As measured, unstrained Cu2HgSe4Sn (tetragonal, I-42m) has a density of 6.47 g/cm³ (experimental density). GGA-PBE predicts that kesterite-type Cu₂HgSe₄Sn (-2% (001) biaxial strain) has a unit-cell parameter a of 5.763 angstrom, a c-axis lattice parameter of 12.16 angstrom, a volumetric mass density of 6.269 g/cm³, a mean distance to the closest neighbouring atom of 2.487 angstrom, a distance from copper to the closest atom in its first coordination shell of 2.425 angstrom and a longest Cu–neighbour distance in the first coordination sphere of 2.436 angstrom.
r2SCAN+D3(BJ) predicts that orthorhombic ordered MoS₀.₅Se₁.₅ in Pmn2₁, no. 31 (-0.8% (001) biaxial strain) has a unit-cell parameter a of 3.242 angstrom, a cell parameter along the b axis of 5.611 angstrom, a c-axis lattice parameter of 12.91 angstrom, a volumetric mass density of 6.517 g/cm³, a mean distance to the closest neighbouring atom of 2.458 angstrom and a distance from sulfur to the closest atom in its first coordination shell of 2.394 angstrom.
GGA-PBE gives tetragonal Co-Ni-Al compound CoNiAl₂ in P4/mmm, no. 123 a unit-cell parameter a of 2.893 angstrom, a c-axis lattice parameter of 5.689 angstrom, a volumetric mass density of 5.984 g/cm³ and a mean distance to the closest neighbouring atom of 2.484 angstrom.
Measurements on VBO3 (R-3c) find a = 4.573, c = 14.32 Å (diffraction). GGA-PBE gives calcite-type VBO3 in R-3c a unit-cell parameter a of 4.638 angstrom, a c-axis lattice parameter of 14.67 angstrom, a volumetric mass density of 4.002 g/cm³, a mean distance to the closest neighbouring atom of 1.518 angstrom, a distance from boron to the closest atom in its first coordination shell of 1.387 angstrom and a longest B–neighbour distance in the first coordination sphere of 1.387 angstrom.
GGA-PBEsol predicts that rhombohedral magnesium zinc oxide (MgZn₅O₆) in R3, no. 146 (-1% (0001) biaxial strain) has a unit-cell parameter a of 5.560 angstrom, a c-axis lattice parameter of 15.79 angstrom, a volumetric mass density of 5.272 g/cm³, a mean distance to the closest neighbouring atom of 1.964 angstrom, a distance from oxygen to the closest atom in its first coordination shell of 1.958 angstrom and a longest O–neighbour distance in the first coordination sphere of 1.983 angstrom.
GGA-PBE predicts that rhombohedral indium gallium tungsten oxide (In₃Ga₃WO₁₂) in R3, no. 146 (+2% (0001) biaxial strain) has a unit-cell parameter a of 9.660 angstrom, a c-axis lattice parameter of 8.516 angstrom, a volumetric mass density of 6.727 g/cm³, a mean distance to the closest neighbouring atom of 1.975 angstrom, a distance from indium to the closest atom in its first coordination shell of 2.099 angstrom and a longest In–neighbour distance in the first coordination sphere of 2.581 angstrom.
GGA-PBEsol gives trigonal As₃In₆P₂Sb in P31m, no. 157 (uniaxial strain ε = -2% along [0001]) a unit-cell parameter a of 7.471 angstrom, a c-axis lattice parameter of 6.913 angstrom, a volumetric mass density of 5.454 g/cm³, a mean distance to the closest neighbouring atom of 2.590 angstrom, a distance from arsenic to the closest atom in its first coordination shell of 2.621 angstrom and a longest As–neighbour distance in the first coordination sphere of 2.631 angstrom.
GGA-PBEsol predicts that NbWAsP3 in Cm (at 8 GPa) has a unit-cell parameter a of 8.696 angstrom, a cell parameter along the b axis of 3.158 angstrom, a c-axis lattice parameter of 7.462 angstrom, a volumetric mass density of 8.266 g/cm³, a mean distance to the closest neighbouring atom of 2.407 angstrom and a distance from tungsten to the closest atom in its first coordination shell of 2.447 angstrom.